Simulation summary

Calculations on hexagonal LuLaIr6B4 in P6/mmm, No. 191 (under uniaxial strain of +1.5% in the [0001] direction) with GGA-PBE yield a length of lattice vector a of 5.450 Å, a cell length c of 6.470 Å, a volumetric mass density of 15.07 g cm⁻³, a mean NN distance of 2.390 Å, a shortest center-to-vertex distance in the B coordination polyhedron of 2.227 Å and a maximum first-shell bond length around boron of 2.286 Å.

With GGA-PBE, we obtain for hexagonal zirconium(III) nitride in P6_3/mmc, No. 194 (ε_biax = -1% in the (0001) plane) a length of lattice vector a of 3.162 Å, a cell length c of 5.521 Å, a volumetric mass density of 7.311 g cm⁻³, a mean NN distance of 2.289 Å, a shortest center-to-vertex distance in the N coordination polyhedron of 2.289 Å and a maximum first-shell bond length around nitrogen of 2.289 Å. In the lab, unstrained ZrN (rocksalt, Fm-3m) shows a density of 7.3 g/cm³ (X-ray density).

Calculations on fcc metallic silver (at p = 3 GPa) with GGA-PBEsol yield a length of lattice vector a of 4.019 Å, a volumetric mass density of 11.03 g cm⁻³, a mean NN distance of 2.842 Å, a shortest center-to-vertex distance in the Ag coordination polyhedron of 2.842 Å, a maximum first-shell bond length around silver of 2.842 Å and a volumetric change of -2.336 %. In experiments on Ag (Fm-3m) at ambient pressure, the density is 10.53 g/cm³ (cast). In experiments on Ag (fcc, Fm-3m) at ambient pressure, a = 4.086 Å.

With GGA-PBE, we obtain for tetragonal Mn2PdZn in P4/mmm, No. 123 (ε_biax = +1% in the (001) plane) a length of lattice vector a of 3.196 Å, a cell length c of 5.728 Å, a volumetric mass density of 7.995 g cm⁻³, a mean NN distance of 2.669 Å, a shortest center-to-vertex distance in the Mn coordination polyhedron of 2.663 Å and a maximum first-shell bond length around manganese of 3.196 Å.

With r²SCAN, we obtain for YLuAl2O6 in R3 a length of lattice vector a of 5.306 Å, a cell length c of 13.74 Å, a volumetric mass density of 6.156 g cm⁻³ and a mean NN distance of 1.995 Å.

With GGA-PBEsol, we obtain for β-moly disilicide in P6_222, No. 180 (ε_biax = +3.6% in the (0001) plane) a length of lattice vector a of 4.745 Å, a cell length c of 6.445 Å, a volumetric mass density of 6.031 g cm⁻³, a mean NN distance of 2.542 Å, a shortest center-to-vertex distance in the Si coordination polyhedron of 2.536 Å and a maximum first-shell bond length around silicon of 2.763 Å. In the lab, unstrained MoSi2 (C40, hexagonal, P6222) shows a density of 6.29 g/cm³ (X-ray). In the lab, unstrained MoSi2 (CrSi2 type, P6222) shows a = 4.605, c = 6.56 Å (low-temperature phase).

Calculations on tetragonal LaPt2Ge2 in I4/mmm, No. 139 (at p = 8 GPa) with LDA yield a length of lattice vector a of 4.236 Å, a cell length c of 9.894 Å, a volumetric mass density of 12.61 g cm⁻³, a mean NN distance of 2.597 Å and a Pt-site bond length averaged over the 4 nearest neighbours of 2.469 Å. In the lab, LaPt2Ge2 (CeAl2Ga2 type, I4/mmm) at ambient pressure shows a = 4.412, c = 9.923 Å.

Calculations on tetragonal GeSi5 in I-4m2, No. 119 (ε_biax = -0.75% in the (001) plane) with GGA-PBE yield a length of lattice vector a of 3.875 Å, a cell length c of 16.64 Å, a volumetric mass density of 2.832 g cm⁻³, a mean NN distance of 2.375 Å, a shortest center-to-vertex distance in the Si coordination polyhedron of 2.368 Å and a maximum first-shell bond length around silicon of 2.408 Å.

Calculations on orthorhombic Pb3ZrSn2O9 in Pmm2, No. 25 (ε_biax = +0.5% in the (001) plane) with r²SCAN yield a length of lattice vector a of 4.128 Å, a lattice parameter b of 12.34 Å, a cell length c of 4.155 Å, a volumetric mass density of 8.587 g cm⁻³, a mean NN distance of 2.136 Å and a shortest center-to-vertex distance in the O coordination polyhedron of 1.975 Å.

Calculations on orthorhombic ordered Sn0.25Si0.75O2 in Pmm2, No. 25 with GGA-PBE yield a length of lattice vector a of 6.216 Å, a lattice parameter b of 6.227 Å, a cell length c of 5.683 Å, a volumetric mass density of 4.997 g cm⁻³, a mean NN distance of 1.811 Å and a shortest center-to-vertex distance in the Si coordination polyhedron of 1.712 Å.

Calculations on rhombohedral Ga7P4As2Sb in R3m, No. 160 (under uniaxial strain of -1.5% in the [0001] direction) with GGA-PBE yield a length of lattice vector a of 4.024 Å, a cell length c of 67.91 Å, a volumetric mass density of 4.622 g cm⁻³, a mean NN distance of 2.409 Å, a shortest center-to-vertex distance in the Sb coordination polyhedron of 2.564 Å and a maximum first-shell bond length around antimony of 2.649 Å.

Calculations on rhombohedral SrAsFeMnO6 in R3, No. 146 with GGA-PBE yield a length of lattice vector a of 5.527 Å, a cell length c of 13.99 Å, a volumetric mass density of 4.972 g cm⁻³ and a mean NN distance of 1.915 Å.

With GGA-PBEsol, we obtain for orthorhombic SnGe2SiO8 in Cmmm, No. 65 (under uniaxial strain of -0.5% in the [100] direction) a length of lattice vector a of 6.204 Å, a lattice parameter b of 6.343 Å, a cell length c of 5.877 Å, a volumetric mass density of 6.032 g cm⁻³, a mean NN distance of 1.859 Å and a shortest center-to-vertex distance in the Si coordination polyhedron of 1.779 Å.

With GGA-PBEsol, we obtain for rhombohedral ordered Si0.5Ge0.5 in R3m, No. 160 (ε_biax = +0.8% in the (0001) plane) a length of lattice vector a of 7.919 Å, a cell length c of 9.598 Å, a volumetric mass density of 3.851 g cm⁻³, a mean NN distance of 2.395 Å, a shortest center-to-vertex distance in the Ge coordination polyhedron of 2.408 Å and a maximum first-shell bond length around germanium of 2.455 Å.

Calculations on rhombohedral LaBiAl2O6 in R32, No. 155 with GGA-PBEsol yield a length of lattice vector a of 5.369 Å, a cell length c of 13.02 Å, a volumetric mass density of 7.630 g cm⁻³, a mean NN distance of 2.011 Å, a shortest center-to-vertex distance in the O coordination polyhedron of 1.905 Å and a maximum first-shell bond length around oxygen of 1.917 Å.

Calculations on TaNb5As2P4 in Imm2 (-1% uniaxial strain along [001]) with GGA-PBEsol yield a length of lattice vector a of 3.346 Å, a lattice parameter b of 3.382 Å, a cell length c of 33.90 Å, a volumetric mass density of 7.959 g cm⁻³, a mean NN distance of 2.527 Å and a shortest center-to-vertex distance in the Ta coordination polyhedron of 2.518 Å.

With GGA-PBEsol, we obtain for tetragonal Mn3AgN in P-4m2, No. 115 (ε_biax = -2% in the (001) plane) a length of lattice vector a of 3.831 Å, a cell length c of 3.836 Å, a volumetric mass density of 8.455 g cm⁻³, a mean NN distance of 2.065 Å, a shortest center-to-vertex distance in the Ag coordination polyhedron of 2.658 Å and a maximum first-shell bond length around silver of 2.764 Å.

Calculations on orthorhombic TaRuIrCo in Pmmm, No. 47 (under uniaxial strain of -1.6% in the [100] direction) with r²SCAN yield a length of lattice vector a of 3.708 Å, a lattice parameter b of 3.828 Å, a cell length c of 3.877 Å, a volumetric mass density of 16.09 g cm⁻³, a mean NN distance of 2.665 Å and a shortest center-to-vertex distance in the Ru coordination polyhedron of 2.665 Å.

Calculations on a sheet of Sn3GeS8 (+1% uniaxial strain along a shortest lattice vector) with GGA-PBEsol yield a length of lattice vector a of 3.617 Å, a lattice parameter b of 12.38 Å, a mean NN distance of 2.501 Å, a thickness t measured between outermost atomic centres of 3.026 Å, a shortest center-to-vertex distance in the S coordination polyhedron of 2.397 Å and a maximum first-shell bond length around sulfur of 2.572 Å.

Calculations on Cs3Bi in Fm-3m (at 2 GPa) with GGA-PBEsol yield a length of lattice vector a of 8.779 Å, a volumetric mass density of 5.965 g cm⁻³ and a mean NN distance of 3.802 Å. Experimentally, Cs3Bi (cubic, Fd-3m) at ambient pressure has a density of 5.01 g/cm³ (calculated density).

Calculations on tetragonal Ba2ZrPbO6 in P4/mmm, No. 123 (under uniaxial strain of +1% in the [110] direction) with GGA-PBEsol yield a length of lattice vector a of 4.256 Å, a cell length c of 8.425 Å, a volumetric mass density of 7.282 g cm⁻³, a mean NN distance of 2.278 Å, a shortest center-to-vertex distance in the O coordination polyhedron of 2.058 Å and a maximum first-shell bond length around oxygen of 2.155 Å.

Calculations on hexagonal Sr3Mn2MoO9 in P6_3/mmc, No. 194 with PBE+U yield a length of lattice vector a of 5.648 Å and a cell length c of 14.09 Å.

With GGA-PBEsol, we obtain for ZrTiSi2 in P21/m (+2% biaxial strain in the (100) plane) a length of lattice vector a of 5.084 Å, a lattice parameter b of 3.768 Å, a cell length c of 6.868 Å, a volumetric mass density of 4.930 g cm⁻³, a mean NN distance of 2.550 Å and a shortest center-to-vertex distance in the Zr coordination polyhedron of 2.652 Å.

With GGA-PBE, we obtain for rhombohedral ordered Sc0.5In0.5N in R-3m, No. 166 (at p = 4 GPa) a length of lattice vector a of 3.260 Å, a cell length c of 15.63 Å, a volumetric mass density of 6.503 g cm⁻³, a mean NN distance of 2.270 Å, a shortest center-to-vertex distance in the Sc coordination polyhedron of 2.249 Å and a maximum first-shell bond length around scandium of 2.249 Å.

With rev-vdW-DF2, we obtain for rhombohedral Tl2GeCl3I3 in R3m, No. 160 (ε_biax = +3% in the (0001) plane) a length of lattice vector a of 7.831 Å, a cell length c of 17.24 Å, a volumetric mass density of 5.269 g cm⁻³, a mean NN distance of 2.735 Å, a shortest center-to-vertex distance in the Ge coordination polyhedron of 2.334 Å and a maximum first-shell bond length around germanium of 2.334 Å.

Calculations on Mg5Zn2O7 in I4/mmm with GGA-PBE yield a length of lattice vector a of 3.025 Å, a cell length c of 29.89 Å, a volumetric mass density of 4.422 g cm⁻³ and a mean NN distance of 2.125 Å.

Calculations on orthorhombic PtNiSi2 in Pmn2_1, No. 31 (under uniaxial strain of -3% in the [010] direction) with GGA-PBEsol yield a length of lattice vector a of 3.551 Å, a lattice parameter b of 5.180 Å, a cell length c of 5.792 Å, a volumetric mass density of 9.663 g cm⁻³, a mean NN distance of 2.344 Å and a shortest center-to-vertex distance in the Ni coordination polyhedron of 2.356 Å.

With GGA-PBEsol, we obtain for CuPt-ordered InGaAs2 in R3m (-1% biaxial strain in the (0001) plane) a length of lattice vector a of 4.118 Å, a cell length c of 20.55 Å, a volumetric mass density of 5.518 g cm⁻³, a mean NN distance of 2.497 Å, a shortest center-to-vertex distance in the As coordination polyhedron of 2.456 Å and a maximum first-shell bond length around arsenic of 2.627 Å.

With r²SCAN, we obtain for Ta3V3B8 in Cm a length of lattice vector a of 14.02 Å, a lattice parameter b of 3.055 Å, a cell length c of 6.348 Å, a volumetric mass density of 9.810 g cm⁻³, a mean NN distance of 2.010 Å and a cell angle beta (conventional cell) of 103.1 deg.

With PBE+D3(BJ), we obtain for Sb2Se2Te in R-3m (+1% biaxial strain in the (0001) plane) a length of lattice vector a of 4.150 Å, a cell length c of 28.26 Å, a volumetric mass density of 6.252 g cm⁻³, a mean NN distance of 2.890 Å, a shortest center-to-vertex distance in the Se coordination polyhedron of 2.827 Å and a maximum first-shell bond length around selenium of 2.827 Å. When unstrained Sb2Se2Te (hexagonal, R-3m) is measured, a = 4.12, c = 29.5 Å (single crystal, approximate, end of single-phase solid solution range).

With GGA-PBEsol, we obtain for trigonal B8NAs4Sb3 in P3m1, No. 156 a length of lattice vector a of 3.428 Å, a cell length c of 22.57 Å, a volumetric mass density of 5.533 g cm⁻³ and a mean NN distance of 2.033 Å.

Calculations on monoclinic GaVC2 in Cm, No. 8 (ε_biax = +1.5% in the (001) plane) with GGA-PBEsol yield a length of lattice vector a of 26.34 Å, a lattice parameter b of 3.327 Å, a cell length c of 5.491 Å, a volumetric mass density of 5.003 g cm⁻³, a mean NN distance of 1.907 Å and a shortest center-to-vertex distance in the Ga coordination polyhedron of 2.007 Å.